Calculated properties

1. TiNiBi (space group F$\bar{4}$3m, No. 216): r2SCAN+rVV10 calculated band gap 0.00 eV
2. NbIO$_{6}$ (space group P2$_{1}$/c, No. 14): HSE06 calculated band gap 3.14 eV
3. AlRh$_{3}$Te$_{6}$ (space group R$\bar{3}$, No. 148): r2SCAN calculated band gap 0.00 eV
4. Ga$_{4}$AlAs$_{5}$ (space group I$\bar{4}$, No. 82): HSE06 calculated band gap 1.75 eV [lab value: Al0.2Ga0.8As (alloy, F-43m): band gap 1.76 eV (film, low temperature, -400 mV bias, photocurrent onset)]
5. Cu$_{2}$B$_{3}$N$_{3}$I$_{2}$ (space group P321, No. 150): HSE06 calculated band gap 3.36 eV
6. Au$_{3}$NbTe$_{4}$ (space group P$\bar{4}$3m, No. 215): HSE06 calculated band gap 1.57 eV
7. ErScIr2Ga4 (space group Amm2, #38): r2SCAN (remark: 4f levels left out) calculated band gap 0.00 eV
8. SrCo2Ge2 (space group I4/mmm): PBE calculated band gap 0.00 eV
9. Cu$_{2}$ZnSiTe$_{4}$ (space group I$\bar{4}$2m, No. 121): HSE06+D3 calculated band gap 1.18 eV [lab value: band gap 1.47 eV (tetragonal)]
10. Li$_{4}$Al$_{4}$Si$_{4}$H (space group R3m, No. 160): r2SCAN calculated band gap 0.00 eV
11. Cs$_{2}$SiS$_{3}$ (space group C2/m, No. 12): HSE06 calculated band gap 4.06 eV
12. InCl (space group Fm$\bar{3}$m, No. 225): r2SCAN+rVV10 calculated band gap 1.38 eV
13. CsPbBr$_{3}$ (space group R$\bar{3}$, No. 148): HSE06 calculated band gap 4.26 eV
14. LaYAl2O6 (space group P21/c): DD-r2SCANH with spin-orbit coupling calculated band gap 7.13 eV
15. LaTeI (space group Pmmn, No. 59): HSE06 calculated band gap 2.56 eV
16. zinc blende CuI: DD-RSH-CAM with spin-orbit coupling calculated band gap 3.60 eV [lab value: band gap 2.95 eV]
17. K$_{2}$Cd$_{2}$O$_{3}$ (space group P2$_{1}$/c, No. 14): HSE06 calculated band gap 1.96 eV
18. NaSnF3 (space group Pnma): HSE06 calculated band gap 4.73 eV
19. Rb$_{7}$Al$_{3}$O$_{8}$ (space group I$\bar{4}$m2, No. 119): HSE06 calculated band gap 2.28 eV
20. Li6Al2GeO8 (space group P-1): r2SCAN calculated band gap 4.88 eV
21. K$_{3}$AsSe$_{3}$ (space group P2$_{1}$3, No. 198): HSE06 calculated band gap 3.01 eV
22. DyFeNiSi$_{2}$ (space group I$\bar{4}$m2, No. 119): PBEsol (remark: 4f levels left out) calculated band gap 0.00 eV
23. Ba$_{3}$Mg$_{6}$Bi$_{5}$Sb (space group P3m1, No. 156): HSE06 calculated band gap 1.21 eV
24. TlScTe$_{2}$ (space group R$\bar{3}$m, No. 166), start: r²SCAN: GW (G0W0 from r2SCAN) calculated band gap 0.92 eV
25. KLaTiO4 (space group P4/nmm): HSE06 calculated band gap 4.12 eV [lab value: band gap 4.09 eV (powder)]
26. TlBF4 (space group I41/amd): HSE06 calculated band gap 7.05 eV
27. Li3VO4 (space group Pmn21): r2SCAN calculated band gap 4.44 eV [lab value: optical gap 3.87 eV (single crystal, UV-visible transmission edge)]
28. Cs$_{2}$NaBiCl$_{6}$ (space group Fm$\bar{3}$m, No. 225): DD-RSH-CAM with spin-orbit coupling calculated band gap 5.29 eV [lab value: optical gap 3.42 eV (UV-vis absorption)]
29. BaY$_{4}$In$_{5}$ (space group P4/mmm, No. 123): PBE calculated band gap 0.00 eV
30. BiSbBr$_{6}$ (space group R3, No. 146): optB86b-vdW calculated band gap 2.35 eV
31. RuVN (space group P3m1, No. 156): r2SCAN+rVV10 calculated band gap 0.00 eV
32. HfNb$_{7}$B$_{8}$S$_{8}$ (space group P3m1, No. 156): r2SCAN calculated band gap 0.00 eV